Computed values

crystal; space group; case; functional; remark; result; expt.
ordered AlP0.5As0.5; #46; -; PET-OMAD-S (machine-learned potential); -; bulk modulus B_0 76 GPa; -
ordered ZrGe0.75Sn0.25; #156; -; optB88-vdW; -; density of states within about 0.2 eV of the Fermi energy 0.684 states/eV per atom; -
ordered Hf0.5Ti0.5GeO4; #6; -; PBE; doubtful; electron band mass 4.92 m0; -
LiH; #225; biaxially strained by +2% in the (001) plane, cell otherwise fixed; PBEsol; -; "E(ε) − E(0) 1.315 meV/atom; mean in-plane normal stress in the tension-positive convention 1.845 GPa"; -
ordered LaAl0.5In0.5Ge0.5Si0.5; #44; uniaxial strain ε = -0.75% along [100]; PET-OMat-S (machine-learned potential); -; atomic volume 24.6 Å3/atom; -
AgBiCr2O8; #82; under +1.8% shear between [100] and [001]; PET-MAD-S 1.6 (machine-learned potential); -; "E(ε) − E(0) -0.078 meV/atom; shearing stress 0.329 GPa"; -
ordered W0.25Mo0.75S0.75Te1.25; #6; at p = 1 GPa; LDA; doubtful; electron band mass 0.58 m0; -
HfZr2CN2; P3m1; +2.4% uniaxial strain along [0001]; PBEsol; -; mean transverse normal strain -0.605 %; -
Cu4MgGa; #187; at p = 10 GPa; PBE; -; theoretical E_gap 0.00 eV; -
2H-Ge; -; (0001) in-plane biaxial strain of -1.2%; LDA; doubtful: the gap is so narrow that the bands may be crossed or inverted; theoretical E_gap 0.13 eV; -
AgIn2; #139; initial space group Fmmm, No. 69; PBEsol; doubtful: it includes the strain energy of another functional's geometry; enthalpy of formation 0.03 eV/atom; -
FeCo2NiB4; Pm; +2% uniaxial strain along [010], other dimensions held; PBE; -; theoretical E_gap 0.00 eV; -
GdScO3; #156; -; WC; -; magnetization M 1.40 Bohr magnetons per atom; -
Ta3Ge2Si4; #42; -; MACE-MPA-0 (machine-learned potential); -; enthalpy of formation -0.32 eV/atom; -
Li4SrSe2I2; P4/mmm; -1% uniaxial strain along [110]; PBEsol; -; "lattice constant a 4.662 Å; lattice parameter c 11.30 Å; D_calc 3.565 g/cm3; average nearest-neighbor distance ⟨d_NN⟩ 2.670 Å; shortest bond length from Se to its first coordination sphere 2.466 Å; longest Se–neighbour distance in the first coordination sphere 2.466 Å"; -
CrMnB4; #47; -; PBEsol; not the ground state; atomic volume 7.4 Å3/atom; -
MnPtNi2; Pmm2; -1% biaxial strain in the (001) plane; PBEsol; -; "lattice constant a 2.673 Å; cell length b 4.127 Å; lattice parameter c 4.407 Å; D_calc 12.55 g/cm3; average nearest-neighbor distance ⟨d_NN⟩ 2.527 Å; shortest bond length from Mn to its first coordination sphere 2.515 Å"; -
Ge3C2; R3m; -; GFN1-xTB (tight binding); -; density of states within about 0.2 eV of the Fermi energy 0.223 states/eV per atom; -
ordered Si2.5Ge0.5N4; #6; -; PBEsol; -; theoretical E_gap 3.99 eV; -
delta′-Ti2N; -; -; LDA; -; density of states within about 0.2 eV of the Fermi energy 0.410 states/eV per atom; -
Cs2RbTaO8; #121; -; r2SCAN; -; "VRH shear modulus G 11.14 GPa; Young's modulus (Voigt–Reuss–Hill average) 29.86 GPa; elastic stiffness coefficient c11 67.21 GPa; elastic stiffness coefficient c12 19.21 GPa; elastic stiffness coefficient c13 16.92 GPa"; -
TaRuCo2; #123; -; PBEsol; doubtful: it includes the strain energy of another functional's geometry; enthalpy of formation -0.20 eV/atom; -
NiFe; #221; -; RPBE; -; atomic volume 12.0 Å3/atom; NiFe (P4/mmm): volume 11.49 Å³/atom (diffraction)
ordered Si0.5Ge0.5; #164; -; PET-OMat-S (machine-learned potential); -; lowest zone-center optical phonon frequency (negative if imaginary) 67.17 cm-1; -
3R-CaSi2; #166; (0001) in-plane biaxial strain of -2.4%; PET-OMat-S (machine-learned potential); -; atomic volume 21.8 Å3/atom; unstrained CaSi2 (P-3m1): volume 22.25 Å³/atom (diffraction)
ordered Zr0.5Ti0.5O2; #65; -; PBEsol; -; hole conductivity effective mass (directional harmonic mean) 1.983 m0; -
CoAl2; Cmmm; -; LDA; -; Debye temperature (elastic) 519.2 K; -
Pb3ICl5; -; sheet; PBEsol; -; hole conductivity effective mass (directional harmonic mean) 2.066 m0; -
InGaAlSb3; #8; -; PBEsol; -; theoretical minimum direct energy gap 0.267 eV; -
Cd3SnS2Te2; P4/mmm; -; PET-OMat-S (machine-learned potential); -; "VRH shear modulus G 21.89 GPa; Young's modulus (Voigt–Reuss–Hill average) 57.32 GPa; elastic stiffness coefficient c11 87.71 GPa; elastic stiffness coefficient c12 39.17 GPa; elastic stiffness coefficient c13 33.13 GPa; elastic stiffness coefficient c33 69.19 GPa"; -
LaLuAl2O6; R32; +1% uniaxial strain along [0001]; PBEsol; -; mean transverse normal strain -0.182 %; -
K2HgSnCl6; #123; -; MACE-MPA-0 (machine-learned potential); without LO-TO splitting; ω_max(Γ) 208 cm-1; -